Relaxed structures from a DFT study of interstitial Mn in HfSiO4 (I41/amd)

They can include metastable forms and reference structures, such as a clean host or a free molecule. Learned potentials proposed many of the starting structures, and made any amorphous part.

A periodic cell (Hf16MnO64Si16, charge +1, net moment 4 μB), relaxed in HSE06 with forces of up to 0.13 eV/Å left:
97
Lattice="6.5812 -6.5812 5.9708 6.5812 6.5812 5.9708 -6.5812 -6.5812 5.9708" pbc="T T T"
O -1.219 -1.695 2.663
O 1.224 -1.682 2.667
Si -0.008 -1.661 3.741
Hf 3.335 1.67 3.759
O 3.284 -0.433 4.125
O 3.318 -2.864 4.169
O 0.018 -2.862 4.821
O -0.014 -0.425 4.791
Hf 0.024 -4.936 5.217
Si 3.288 -1.63 5.229
O 2.075 -4.943 5.647
O 4.48 -4.916 5.621
O -2.043 -4.84 5.584
O 2.075 1.64 5.613
O 4.495 1.643 5.645
O -4.493 -4.998 5.761
O 2.074 -1.635 6.301
O 4.502 -1.618 6.302
Si 3.285 -4.933 6.724
Si -3.166 -4.844 6.716
Hf -0.003 -1.645 6.725
Hf 6.581 -1.623 6.719
Si 3.272 1.643 6.715
Hf 6.475 4.84 6.692
O -0.015 -6.143 7.135
O -0.003 -3.718 7.146
O 6.533 -3.685 7.119
O 6.588 0.421 7.133
O 6.573 2.822 7.121
O 6.292 -6.096 7.161
Mn -4.94 -6.535 7.455
O -3.01 -6.099 7.778
O 3.301 -6.143 7.803
O -3.246 -3.685 7.82
O 3.289 -3.718 7.793
O 3.271 0.436 7.799
O 3.268 2.854 7.793
Hf -3.188 -8.322 8.248
Hf 3.281 -8.225 8.222
Si 0.001 -4.933 8.214
Si 6.452 -4.844 8.224
Hf 3.289 -1.646 8.213
Si 6.582 1.624 8.212
O -1.164 -8.245 8.634
O 1.236 -8.212 8.631
O -1.215 -1.617 8.637
O 1.212 -1.636 8.638
O 5.361 -1.648 8.635
O 7.788 -1.644 8.63
O 7.78 -4.999 9.177
O -1.195 -4.917 9.317
O 1.211 -4.942 9.291
O 5.365 1.634 9.27
O 7.793 1.643 9.289
O 5.329 -4.839 9.356
Si 0.039 -8.225 9.713
Hf 3.263 -4.938 9.723
Si -0.002 -1.63 9.711
Si 6.577 -1.648 9.708
Hf 3.301 1.644 9.687
Hf 9.864 1.636 9.711
O 3.26 -9.45 10.131
O 3.302 -7.017 10.124
O 3.271 -2.863 10.116
O 9.842 -2.857 10.127
O 3.301 -0.425 10.148
O 9.858 -0.431 10.128
O 0.025 -9.438 10.782
O 0.01 -7.012 10.781
O -0.034 -2.864 10.77
O 6.608 -2.868 10.779
O 0.003 -0.433 10.815
O 6.566 -0.436 10.786
Hf -0.051 -11.49 11.178
Si 3.291 -8.229 11.202
Hf 0.004 -4.947 11.197
Hf 6.565 -4.938 11.224
Si 3.296 -1.663 11.196
Si 9.829 -1.644 11.197
O 2.075 -4.937 11.621
O 4.502 -4.948 11.64
O 2.079 -8.225 12.28
O 4.508 -8.23 12.274
O 2.064 -1.688 12.27
O 4.505 -1.694 12.276
O 11.03 -1.664 12.276
O 8.631 -1.631 12.279
Si 3.286 -4.957 12.698
Hf 6.586 -1.644 12.691
O 6.597 -6.145 13.111
O 6.6 -3.726 13.116
O 3.278 -6.159 13.777
O 3.295 -3.757 13.788
Hf 3.287 -8.204 14.187
Si 6.595 -4.938 14.194
O 5.372 -4.938 15.264
O 7.792 -4.941 15.296

A periodic cell (Hf16MnO64Si16, net moment 3 μB), relaxed in HSE06 with forces of up to 0.13 eV/Å left:
97
Lattice="6.5812 -6.5812 5.9708 6.5812 6.5812 5.9708 -6.5812 -6.5812 5.9708" pbc="T T T"
O -1.184 -1.676 2.632
O 1.227 -1.646 2.657
Si 0.012 -1.655 3.726
Hf 3.322 1.636 3.742
O 3.306 -0.444 4.147
O 3.308 -2.869 4.162
O 0.015 -2.871 4.785
O 0.007 -0.45 4.811
Hf 0.022 -4.941 5.205
Si 3.305 -1.651 5.23
O -2.053 -4.952 5.634
O 4.526 -4.973 5.638
O -4.481 -4.933 5.646
O 2.104 1.634 5.645
O 4.529 1.627 5.635
O 2.094 -4.924 5.657
O 2.088 -1.653 6.3
O 4.515 -1.642 6.311
Si -3.264 -4.939 6.717
Si 3.321 -4.935 6.724
Hf 6.581 -1.678 6.737
Hf 0.019 -1.642 6.712
Si 3.322 1.629 6.712
Hf 6.591 4.91 6.712
O 6.62 -6.173 7.136
O -0.067 -3.71 7.063
O 6.624 0.409 7.114
O 6.622 2.841 7.136
O 0.054 -6.157 7.176
O 6.623 -3.746 7.156
O -3.26 -6.154 7.791
O 3.312 -6.147 7.802
O -3.266 -3.726 7.796
O 3.386 -3.7 7.771
O 3.312 0.42 7.789
O 3.321 2.839 7.789
Hf 3.339 -8.257 8.197
Hf -3.307 -8.229 8.207
Si 6.645 -4.964 8.218
Si -0.024 -4.87 8.171
Hf 3.3 -1.642 8.211
Si 6.614 1.618 8.198
O -1.251 -8.303 8.598
O -1.202 -1.656 8.637
O 1.22 -1.664 8.619
O 7.812 -1.656 8.626
O 5.389 -1.642 8.631
O 1.164 -8.439 8.658
O 1.219 -4.649 9.197
O 5.461 -4.969 9.309
O 7.858 -4.961 9.288
O -1.197 -4.944 9.279
O 5.397 1.62 9.273
O 7.82 1.618 9.287
Mn 1.592 -6.589 9.534
Si -0.103 -8.384 9.711
Hf 3.4 -4.842 9.727
Si 0.013 -1.664 9.703
Si 6.602 -1.65 9.705
Hf 3.311 1.645 9.692
Hf 9.898 1.641 9.711
O 3.319 -9.455 10.12
O 9.877 -2.863 10.129
O 3.299 -2.784 10.111
O 3.293 -0.393 10.121
O 9.87 -0.437 10.122
O 3.479 -7.031 10.165
O -0.059 -9.526 10.826
O -0.106 -7.108 10.751
O -0.017 -2.855 10.802
O 6.606 -2.863 10.783
O 0.026 -0.45 10.775
O 6.601 -0.443 10.79
Hf 0.022 -11.572 11.212
Si 3.337 -8.264 11.215
Hf 6.619 -4.952 11.198
Hf 0.036 -4.933 11.175
Si 3.296 -1.6 11.198
Si 9.872 -1.647 11.201
O 2.12 -4.909 11.625
O 4.56 -4.88 11.649
O 2.085 -8.222 12.247
O 4.523 -8.273 12.307
O 2.087 -1.631 12.277
O 4.514 -1.623 12.263
O 8.666 -1.642 12.292
O 11.093 -1.643 12.269
Si 3.326 -4.926 12.7
Hf 6.577 -1.676 12.675
O 6.607 -6.162 13.105
O 6.607 -3.741 13.096
O 3.323 -6.155 13.762
O 3.3 -3.723 13.786
Hf 3.31 -8.232 14.193
Si 6.604 -4.95 14.181
O 5.387 -4.952 15.25
O 7.814 -4.949 15.26

A periodic cell (Hf16MnO64Si16, charge -2, net moment 1 μB), relaxed in HSE06 with forces of up to 0.11 eV/Å left:
97
Lattice="6.5812 -6.5812 5.9708 6.5812 6.5812 5.9708 -6.5812 -6.5812 5.9708" pbc="T T T"
Mn 1.638 0.056 1.493
O -1.191 -1.629 2.631
O 1.236 -1.71 2.663
Si 0.004 -1.625 3.724
Hf 3.259 1.63 3.714
O 3.307 -2.882 4.182
O 3.254 -0.456 4.217
O -0.028 -2.846 4.805
O 0.053 -0.423 4.807
Hf -0.114 -4.927 5.264
Si 3.289 -1.674 5.265
O 4.464 -4.913 5.604
O 4.51 1.623 5.641
O -2.217 -5.009 5.67
O 2.032 -4.93 5.666
O 2.074 1.582 5.719
O 2.075 -1.693 6.332
O 4.504 -1.656 6.332
Si -3.629 -4.971 6.678
Si 3.281 -4.927 6.705
Hf 6.584 -1.712 6.739
Hf -0.007 -1.64 6.702
Si 3.314 1.619 6.733
Hf 6.51 4.879 6.66
O 6.341 -6.216 6.983
O -0.041 -3.726 7.137
O 6.541 2.809 7.129
O -0.011 -6.147 7.159
O 6.58 -3.742 7.152
O 6.585 0.391 7.16
O 3.298 -6.146 7.779
O -3.298 -3.742 7.788
O 3.328 -3.725 7.802
O 3.337 0.411 7.807
O 3.31 2.857 7.784
O -3.069 -6.214 7.954
Hf 3.313 -8.212 8.201
Si 0.007 -4.929 8.233
Hf 3.293 -1.64 8.236
Si 6.577 1.614 8.224
Hf -3.226 -8.281 8.279
Si 6.909 -4.975 8.257
O -1.166 -8.244 8.644
O -1.218 -1.657 8.607
O 1.21 -1.695 8.606
O 5.362 -1.635 8.646
O 1.248 -8.247 8.656
O 7.787 -1.655 8.664
O 5.502 -5.008 9.269
O -1.177 -4.916 9.333
O 1.255 -4.93 9.272
O 5.368 1.645 9.31
O 7.79 1.654 9.291
O 7.797 -4.392 9.575
Si 0.031 -8.242 9.726
Hf 3.4 -4.926 9.676
Si -0.002 -1.676 9.674
Si 6.562 -1.628 9.732
Hf 9.86 1.62 9.711
Hf 3.275 1.707 9.715
O 3.446 -9.345 10.031
O 3.291 -6.968 10.127
O 9.934 -2.86 10.116
O 3.315 -2.845 10.133
O 3.232 -0.421 10.131
O 9.842 -0.442 10.12
O 0.033 -0.459 10.723
O -0.07 -9.442 10.794
O 0.024 -7.024 10.789
O -0.023 -2.885 10.755
O 6.576 -0.39 10.783
O 6.428 -2.768 10.876
Hf 0.035 -11.535 11.231
Si 3.306 -8.208 11.177
Hf 0.012 -4.964 11.198
Hf 6.594 -4.878 11.195
Si 9.834 -1.659 11.183
Si 3.281 -1.624 11.214
O 2.074 -10.954 11.332
O 2.079 -4.926 11.619
O 4.501 -4.935 11.6
O 2.08 -8.234 12.245
O 4.506 -8.216 12.263
O 2.05 -1.713 12.275
O 8.619 -1.664 12.254
O 11.031 -1.664 12.265
O 4.477 -1.628 12.306
Si 3.292 -4.966 12.686
Hf 6.554 -1.633 12.71
O 6.533 -6.171 13.102
O 6.56 -3.725 13.126
O 3.283 -6.19 13.75
O 3.328 -3.771 13.78
Hf 3.284 -8.293 14.167
Si 6.555 -4.964 14.178
O 7.797 -5.003 15.191
O 5.359 -4.96 15.269

A periodic cell (Hf16MnO64Si16, charge -3), relaxed in HSE06 with forces of up to 0.18 eV/Å left:
97
Lattice="6.5812 -6.5812 5.9708 6.5812 6.5812 5.9708 -6.5812 -6.5812 5.9708" pbc="T T T"
Mn 1.639 0.091 1.493
O -1.187 -1.632 2.631
O 1.241 -1.672 2.656
Hf 3.127 1.572 3.582
Si 0.01 -1.606 3.72
O 3.302 -2.888 4.186
O 3.284 -0.47 4.2
O -0.007 -2.834 4.795
O 0.045 -0.413 4.813
Hf -0.093 -4.922 5.25
Si 3.297 -1.678 5.259
O -2.189 -5.013 5.63
O 4.489 -4.921 5.613
O 2.049 -4.932 5.672
O 2.053 1.543 5.707
O 4.519 1.609 5.656
O 2.08 -1.685 6.328
O 4.506 -1.663 6.336
Si -3.617 -4.983 6.624
Si 3.305 -4.93 6.705
Hf 6.587 -1.72 6.738
Hf -0.006 -1.637 6.7
Si 3.305 1.606 6.706
Hf 6.516 4.909 6.664
O 6.268 -6.224 7.065
O -0.042 -3.727 7.13
O 6.561 2.819 7.126
O -0.006 -6.148 7.154
O 6.589 -3.744 7.195
O 6.593 0.388 7.159
O -3.305 -3.746 7.748
O 3.294 -6.147 7.784
O 3.33 -3.727 7.809
O 3.336 0.406 7.798
O 3.29 2.849 7.765
O -2.99 -6.223 7.877
Hf 3.319 -8.211 8.188
Si -0.016 -4.93 8.232
Hf 3.291 -1.637 8.237
Si 6.598 1.62 8.213
Hf -3.23 -8.255 8.275
Si 6.902 -4.984 8.314
O -1.22 -1.665 8.602
O 1.205 -1.685 8.611
O -1.159 -8.271 8.651
O 1.254 -8.26 8.664
O 5.357 -1.638 8.653
O 7.781 -1.645 8.667
O 5.476 -5.01 9.31
O -1.202 -4.919 9.323
O 1.238 -4.93 9.266
O 5.382 1.654 9.29
O 7.802 1.653 9.294
O 7.73 -4.272 9.606
Si 0.036 -8.274 9.741
Hf 3.381 -4.924 9.69
Si -0.012 -1.679 9.679
Si 6.557 -1.63 9.739
Hf 9.898 1.618 9.722
Hf 3.293 1.724 9.69
O 3.489 -9.325 10.002
O 3.283 -6.963 10.132
O 9.917 -2.882 10.09
O 3.295 -2.834 10.142
O 9.846 -0.459 10.119
O 3.239 -0.413 10.124
O -0.002 -0.471 10.739
O -0.049 -9.465 10.82
O 0.02 -7.039 10.787
O -0.018 -2.89 10.752
O 6.585 -0.382 10.778
O 6.381 -2.744 10.906
Si 3.31 -8.211 11.17
Hf -0.027 -4.966 11.186
Hf 6.575 -4.86 11.223
Si 9.832 -1.691 11.168
Si 3.276 -1.606 11.217
O 2.141 -10.844 11.307
Hf 0.169 -11.591 11.364
O 2.065 -4.927 11.616
O 4.486 -4.927 11.62
O 2.085 -8.225 12.242
O 8.614 -1.677 12.245
O 4.511 -8.221 12.256
O 2.047 -1.678 12.284
O 11.024 -1.689 12.259
O 4.473 -1.629 12.306
Si 3.269 -4.962 12.697
Hf 6.548 -1.632 12.725
O 6.536 -6.177 13.112
O 6.581 -3.733 13.144
O 3.271 -6.194 13.75
O 3.305 -3.761 13.782
Hf 3.28 -8.3 14.165
Si 6.563 -4.976 14.204
O 5.343 -4.973 15.244
O 7.814 -5.039 15.206

A periodic cell (Hf16MnO64Si16, charge +4, net moment 3 μB), relaxed in DD-RSH-CAM:
97
Lattice="6.5812 -6.5812 5.9708 6.5812 6.5812 5.9708 -6.5812 -6.5812 5.9708" pbc="T T T"
Mn 1.643 0.15 1.498
O -1.165 -1.687 2.624
O 1.272 -1.339 2.624
Si 0.004 -1.563 3.731
Hf 3.411 1.679 3.794
O 3.353 -0.456 4.141
O 3.321 -2.869 4.185
O 0.1 -2.808 4.742
O -0.015 -0.371 4.807
Hf 0.031 -4.92 5.199
Si 3.306 -1.634 5.255
O -2.118 -4.871 5.541
O 2.073 1.639 5.549
O 4.461 -4.971 5.647
O 4.501 1.673 5.636
O 2.072 -4.944 5.662
O -4.616 -5.175 6.137
O 2.091 -1.631 6.308
O 4.505 -1.638 6.322
Hf 6.35 4.757 6.601
Si -3.117 -4.852 6.742
Si 3.267 -4.932 6.747
Hf 0.007 -1.647 6.723
Hf 6.578 -1.63 6.741
Si 3.254 1.651 6.667
O -0.043 -6.133 7.117
O -0.012 -3.732 7.11
O 6.406 -3.736 7.088
O 6.592 0.431 7.123
O 6.644 2.832 7.125
O 6.433 -6.195 7.169
O 3.26 2.856 7.747
O -3.146 -6.195 7.769
O 3.33 -6.133 7.821
O -3.12 -3.736 7.85
O 3.298 -3.732 7.829
O 3.268 0.456 7.752
Hf 3.267 -8.204 8.234
Si 0.02 -4.932 8.191
Si 6.403 -4.851 8.196
Hf 3.28 -1.647 8.215
Si 6.615 1.619 8.198
Hf -3.064 -8.405 8.338
O 1.242 -8.2 8.627
O 7.765 -1.694 8.622
O -1.219 -1.638 8.616
O 1.195 -1.631 8.63
O -1.122 -8.262 8.655
O 5.352 -1.662 8.656
O 7.903 -5.175 8.802
O 5.399 1.661 9.242
O -1.175 -4.971 9.292
O 1.214 -4.943 9.276
O 7.794 1.625 9.294
O 5.404 -4.87 9.397
Hf 3.367 1.66 9.553
Si 0.085 -8.236 9.732
Hf 3.255 -4.92 9.74
Si 6.569 -1.663 9.713
Si -0.02 -1.634 9.683
Hf 9.839 1.59 9.735
O 3.252 -9.462 10.121
O 3.31 -7.03 10.126
O 9.815 -2.865 10.123
O 9.836 -0.456 10.114
O 3.301 -0.371 10.131
O 3.186 -2.808 10.197
O 0.052 -9.447 10.787
O 0.031 -7.037 10.795
O -0.035 -2.869 10.754
O 6.615 -2.881 10.789
O -0.067 -0.456 10.797
O 6.557 -0.448 10.783
Hf -0.125 -11.483 11.145
Si 3.299 -8.244 11.196
Hf 0.028 -4.991 11.175
Si 9.782 -1.654 11.177
Si 3.282 -1.563 11.208
Hf 6.5 -4.921 11.356
O 2.073 -4.957 11.615
O 4.469 -4.92 11.667
O 2.102 -8.275 12.287
O 4.515 -8.243 12.253
O 4.451 -1.687 12.315
O 10.989 -1.68 12.254
O 8.625 -1.618 12.282
O 2.014 -1.339 12.314
Si 3.252 -4.962 12.711
Hf 6.601 -1.622 12.675
O 6.6 -6.125 13.157
O 6.608 -3.725 13.162
O 3.276 -6.15 13.786
O 3.223 -3.749 13.784
Hf 3.289 -8.211 14.169
Si 6.613 -4.93 14.242
O 5.366 -4.908 15.273
O 7.795 -4.942 15.361

A periodic cell (Hf16MnO64Si16, charge +3, net moment 4 μB), relaxed in DD-RSH-CAM with forces of up to 0.19 eV/Å left:
97
Lattice="6.5812 -6.5812 5.9708 6.5812 6.5812 5.9708 -6.5812 -6.5812 5.9708" pbc="T T T"
Mn 1.657 0.202 1.515
O -1.194 -1.703 2.643
O 1.231 -1.521 2.642
Si 0.002 -1.619 3.735
Hf 3.386 1.685 3.784
O 3.319 -0.452 4.117
O 3.325 -2.867 4.176
O 0.053 -2.835 4.787
O -0.014 -0.402 4.794
Hf 0.038 -4.931 5.207
Si 3.297 -1.628 5.238
O 4.481 -4.961 5.647
O -2.054 -4.853 5.556
O 2.073 1.638 5.573
O 4.491 1.66 5.642
O 2.088 -4.943 5.658
O -4.537 -5.023 5.9
O 2.086 -1.633 6.299
O 4.498 -1.619 6.308
Si 3.284 -4.933 6.742
Si -3.133 -4.803 6.693
Hf 0.003 -1.655 6.726
Hf 6.575 -1.63 6.73
Si 3.256 1.648 6.692
Hf 6.403 4.769 6.653
O -0.026 -6.141 7.127
O -0.001 -3.733 7.13
O 6.43 -3.719 7.097
O 6.589 0.424 7.127
O 6.615 2.815 7.127
O 6.433 -6.159 7.183
O -3.131 -6.134 7.739
O 3.323 -6.135 7.817
O -3.143 -3.708 7.833
O 3.3 -3.729 7.819
O 3.261 0.451 7.775
O 3.259 2.851 7.771
Hf 3.269 -8.215 8.235
Si 0.014 -4.938 8.2
Si 6.412 -4.831 8.215
Hf 3.281 -1.642 8.214
Si 6.597 1.609 8.209
Hf -3.12 -8.399 8.301
O -1.149 -8.255 8.646
O 1.227 -8.209 8.627
O 5.358 -1.665 8.649
O 7.772 -1.681 8.624
O -1.214 -1.635 8.633
O 1.199 -1.632 8.638
O 7.873 -5.092 8.911
O -1.183 -4.959 9.297
O 1.207 -4.947 9.287
O 5.382 1.641 9.251
O 7.79 1.627 9.293
O 5.374 -4.863 9.388
Hf 3.331 1.653 9.618
Si 0.058 -8.231 9.72
Hf 3.251 -4.922 9.734
Si 6.573 -1.667 9.71
Si -0.011 -1.633 9.701
Hf 9.852 1.599 9.738
O 3.256 -9.449 10.13
O 3.298 -7.024 10.127
O 9.831 -2.86 10.131
O 9.847 -0.451 10.127
O 3.314 -0.395 10.137
O 3.204 -2.824 10.18
O 0.033 -9.438 10.779
O 0.018 -7.03 10.785
O -0.024 -2.864 10.773
O 6.619 -2.888 10.777
O -0.038 -0.452 10.812
O 6.565 -0.459 10.786
Hf -0.076 -11.48 11.143
Si 3.292 -8.232 11.201
Hf 0.014 -4.981 11.183
Si 9.809 -1.652 11.191
Si 3.282 -1.592 11.211
Hf 6.517 -4.942 11.316
O 2.07 -4.955 11.622
O 4.473 -4.938 11.659
O 2.093 -8.252 12.286
O 4.506 -8.23 12.264
O 4.469 -1.705 12.305
O 11.016 -1.677 12.265
O 8.638 -1.628 12.283
O 2.048 -1.414 12.317
Si 3.26 -4.97 12.706
Hf 6.598 -1.635 12.676
O 6.587 -6.134 13.135
O 6.592 -3.734 13.138
O 3.276 -6.152 13.789
O 3.243 -3.761 13.782
Hf 3.291 -8.207 14.18
Si 6.595 -4.937 14.216
O 5.367 -4.92 15.268
O 7.784 -4.942 15.318

A periodic cell (Hf16MnO64Si16, charge +2, net moment 5 μB), relaxed in DD-RSH-CAM with forces of up to 0.10 eV/Å left:
97
Lattice="6.5812 -6.5812 5.9708 6.5812 6.5812 5.9708 -6.5812 -6.5812 5.9708" pbc="T T T"
Mn 1.643 0.14 1.499
O -1.207 -1.709 2.646
O 1.214 -1.57 2.638
Si -0.006 -1.636 3.731
Hf 3.354 1.676 3.768
O 3.303 -0.456 4.114
O 3.32 -2.863 4.165
O 0.04 -2.843 4.793
O -0.025 -0.418 4.787
Hf 0.03 -4.93 5.209
Si 3.291 -1.632 5.233
O 4.47 -4.928 5.626
O -2.041 -4.834 5.569
O 2.086 1.635 5.601
O 4.493 1.649 5.646
O 2.083 -4.946 5.65
O -4.493 -5.012 5.831
O 2.082 -1.635 6.298
O 4.496 -1.623 6.301
Si 3.282 -4.935 6.731
Si -3.129 -4.825 6.712
Hf -0.002 -1.646 6.721
Hf 6.579 -1.626 6.726
Si 3.271 1.641 6.71
Hf 6.414 4.78 6.664
O -0.019 -6.141 7.135
O -0.001 -3.728 7.138
O 6.488 -3.69 7.114
O 6.587 0.427 7.127
O 6.587 2.816 7.124
O 6.323 -6.093 7.167
O -3.037 -6.093 7.771
O 3.305 -6.141 7.803
O -3.202 -3.69 7.824
O 3.287 -3.728 7.801
O 3.271 0.444 7.793
O 3.267 2.847 7.786
Hf 3.269 -8.223 8.236
Si 0.004 -4.935 8.207
Si 6.415 -4.824 8.227
Hf 3.287 -1.646 8.217
Si 6.585 1.613 8.21
Hf -3.127 -8.383 8.275
O -1.154 -8.267 8.644
O 1.228 -8.215 8.628
O 5.364 -1.651 8.642
O -1.21 -1.624 8.638
O 1.204 -1.635 8.641
O 7.779 -1.65 8.628
O 7.779 -5.011 9.108
O -1.183 -4.928 9.313
O 1.204 -4.945 9.288
O 5.374 1.636 9.258
O 7.789 1.637 9.283
O 5.327 -4.833 9.37
Si 0.053 -8.236 9.718
Hf 3.255 -4.93 9.73
Si -0.004 -1.632 9.706
Si 6.576 -1.65 9.707
Hf 3.311 1.645 9.666
Hf 9.858 1.607 9.725
O 3.255 -9.446 10.132
O 3.298 -7.026 10.125
O 9.837 -2.857 10.128
O 3.246 -2.843 10.146
O 9.854 -0.447 10.132
O 3.312 -0.418 10.151
O 0.03 -9.439 10.781
O 0.013 -7.028 10.777
O -0.034 -2.863 10.773
O 6.612 -2.864 10.777
O -0.018 -0.456 10.825
O 6.57 -0.445 10.785
Hf -0.067 -11.486 11.17
Si 3.291 -8.231 11.202
Hf 0.01 -4.975 11.184
Hf 6.556 -4.937 11.244
Si 9.815 -1.654 11.191
Si 3.292 -1.636 11.207
O 2.078 -4.944 11.627
O 4.493 -4.946 11.651
O 2.088 -8.231 12.281
O 4.503 -8.231 12.268
O 4.493 -1.709 12.293
O 11.021 -1.685 12.266
O 2.072 -1.569 12.3
O 8.64 -1.633 12.281
Si 3.282 -4.968 12.699
Hf 6.598 -1.642 12.675
O 6.597 -6.137 13.116
O 6.601 -3.734 13.123
O 3.28 -6.154 13.783
O 3.28 -3.765 13.785
Hf 3.288 -8.207 14.181
Si 6.597 -4.94 14.199
O 5.375 -4.933 15.263
O 7.782 -4.947 15.307

A periodic cell (Hf16MnO64Si16, charge +1, net moment 4 μB), relaxed in DD-RSH-CAM with forces of up to 0.19 eV/Å left:
97
Lattice="6.5812 -6.5812 5.9708 6.5812 6.5812 5.9708 -6.5812 -6.5812 5.9708" pbc="T T T"
Mn 1.63 0.04 1.481
O -1.213 -1.694 2.667
O 1.215 -1.675 2.67
Si -0.008 -1.659 3.741
Hf 3.342 1.673 3.76
O 3.288 -0.442 4.128
O 3.319 -2.861 4.173
O 0.019 -2.853 4.819
O -0.015 -0.431 4.792
Hf 0.025 -4.936 5.218
Si 3.289 -1.631 5.228
O 2.079 -4.943 5.65
O 4.468 -4.918 5.623
O -2.051 -4.839 5.584
O 2.082 1.641 5.612
O 4.487 1.642 5.645
O -4.492 -5.012 5.788
O 2.082 -1.636 6.297
O 4.494 -1.618 6.301
Si 3.281 -4.933 6.725
Si -3.161 -4.836 6.717
Hf 0 -1.646 6.73
Hf 6.58 -1.621 6.718
Si 3.272 1.644 6.713
Hf 6.468 4.831 6.686
O -0.014 -6.135 7.137
O -0.004 -3.725 7.147
O 6.519 -3.676 7.124
O 6.588 0.425 7.136
O 6.577 2.805 7.122
O 6.297 -6.061 7.156
O -3.029 -6.073 7.782
O 3.298 -6.134 7.803
O -3.233 -3.682 7.814
O 3.288 -3.725 7.791
O 3.271 0.443 7.794
O 3.27 2.846 7.79
Hf 3.281 -8.224 8.216
Si 0.003 -4.933 8.214
Si 6.443 -4.829 8.223
Hf 3.288 -1.647 8.209
Si 6.581 1.619 8.212
Hf -3.179 -8.336 8.253
O -1.15 -8.242 8.635
O 1.234 -8.213 8.636
O -1.207 -1.617 8.637
O 1.207 -1.636 8.64
O 5.367 -1.645 8.64
O 7.78 -1.643 8.631
O 7.775 -5.011 9.149
O -1.186 -4.921 9.313
O 1.205 -4.943 9.29
O 5.373 1.63 9.268
O 7.784 1.639 9.288
O 5.335 -4.834 9.358
Si 0.043 -8.225 9.713
Hf 3.261 -4.936 9.72
Si -0.001 -1.63 9.71
Si 6.578 -1.648 9.708
Hf 3.302 1.642 9.677
Hf 9.862 1.629 9.716
O 3.261 -9.445 10.135
O 3.301 -7.027 10.124
O 3.273 -2.854 10.12
O 9.843 -2.851 10.131
O 3.303 -0.433 10.149
O 9.853 -0.438 10.13
O 0.025 -9.431 10.778
O 0.014 -7.018 10.778
O -0.03 -2.861 10.762
O 6.608 -2.863 10.775
O 0.002 -0.439 10.808
O 6.568 -0.444 10.785
Hf -0.062 -11.489 11.179
Si 3.292 -8.23 11.201
Hf 0.004 -4.947 11.196
Hf 6.565 -4.938 11.231
Si 3.301 -1.662 11.198
Si 9.826 -1.645 11.197
O 4.495 -4.952 11.642
O 2.084 -4.942 11.622
O 2.089 -8.225 12.279
O 4.502 -8.228 12.27
O 2.083 -1.685 12.273
O 4.505 -1.695 12.275
O 11.015 -1.658 12.276
O 8.633 -1.632 12.273
Si 3.287 -4.963 12.698
Hf 6.592 -1.643 12.691
O 6.597 -6.137 13.115
O 6.597 -3.735 13.12
O 3.279 -6.156 13.774
O 3.295 -3.775 13.789
Hf 3.288 -8.204 14.193
Si 6.596 -4.937 14.196
O 5.379 -4.937 15.263
O 7.785 -4.939 15.298

A periodic cell (Hf16MnO64Si16, net moment 3 μB), relaxed in DD-RSH-CAM with forces of up to 0.13 eV/Å left:
97
Lattice="6.5812 -6.5812 5.9708 6.5812 6.5812 5.9708 -6.5812 -6.5812 5.9708" pbc="T T T"
O -1.163 -1.672 2.621
O 1.231 -1.645 2.657
Si 0.022 -1.657 3.722
Hf 3.308 1.63 3.734
O 3.312 -0.467 4.13
O 3.314 -2.869 4.157
O 0.016 -2.869 4.781
O 0.015 -0.465 4.811
Hf 0.015 -4.945 5.215
Si 3.305 -1.659 5.218
O 2.097 -4.96 5.639
O 4.512 -4.975 5.627
O -4.475 -4.948 5.639
O -2.064 -4.942 5.64
O 2.056 1.623 5.645
O 4.425 1.609 5.631
O 4.49 -1.668 6.319
O 2.097 -1.647 6.284
Si 3.308 -4.961 6.706
Si -3.27 -4.94 6.713
Hf 0.039 -1.652 6.718
Hf 6.548 -1.672 6.719
Si 3.254 1.628 6.716
Hf 6.611 4.931 6.706
O -0.014 -6.155 7.141
O 6.627 -6.155 7.12
O 0.004 -3.73 7.095
O 6.624 -3.743 7.132
O 6.596 0.419 7.125
O 6.585 2.862 7.176
O 3.34 -3.72 7.736
O 3.318 -6.164 7.784
O -3.252 -6.148 7.783
O -3.308 -3.721 7.772
O 3.28 0.426 7.79
O 3.286 2.841 7.779
Hf 3.365 -8.255 8.193
Hf -3.295 -8.233 8.19
Si 6.657 -4.955 8.196
Si -0.022 -4.915 8.186
Hf 3.298 -1.651 8.204
Si 6.604 1.62 8.205
O -1.216 -8.346 8.543
O 5.397 -1.658 8.62
O 7.807 -1.652 8.586
O 1.215 -1.625 8.601
O -1.191 -1.642 8.651
O 1.226 -8.163 8.758
O -1.233 -4.887 9.249
O 1.189 -4.866 9.235
O 5.489 -4.974 9.283
O 7.859 -4.961 9.262
O 5.398 1.612 9.281
O 7.81 1.621 9.278
Si -0.107 -8.35 9.681
Hf 3.422 -4.829 9.656
Si 6.614 -1.655 9.681
Si 0.03 -1.62 9.697
Hf 3.307 1.615 9.689
Hf 9.895 1.635 9.698
O 3.353 -9.507 10.109
O 3.591 -7.134 10.145
O 9.869 -2.854 10.122
O 3.268 -2.776 10.085
O 9.876 -0.456 10.118
O 3.301 -0.411 10.12
Mn 1.659 -6.55 10.397
O -0.262 -7.135 10.738
O -0.029 -9.509 10.776
O 6.624 -2.855 10.759
O 0.052 -2.78 10.798
O 6.613 -0.456 10.764
O 0.027 -0.415 10.763
Hf 0.022 -11.549 11.192
Si 3.429 -8.346 11.203
Hf 6.604 -4.952 11.177
Hf -0.087 -4.834 11.229
Si 9.875 -1.654 11.202
Si 3.298 -1.616 11.184
O 2.144 -4.881 11.632
O 4.565 -4.881 11.636
O 2.097 -8.165 12.123
O 4.518 -1.647 12.23
O 4.541 -8.344 12.339
O 11.093 -1.657 12.263
O 2.111 -1.623 12.28
O 8.682 -1.649 12.297
Si 3.347 -4.92 12.692
Hf 6.585 -1.653 12.65
O 6.585 -6.145 13.098
O 6.642 -3.72 13.112
O 3.335 -6.156 13.743
O 3.313 -3.734 13.785
Hf 3.321 -8.233 14.198
Si 6.601 -4.939 14.17
O 5.389 -4.943 15.237
O 7.803 -4.949 15.248
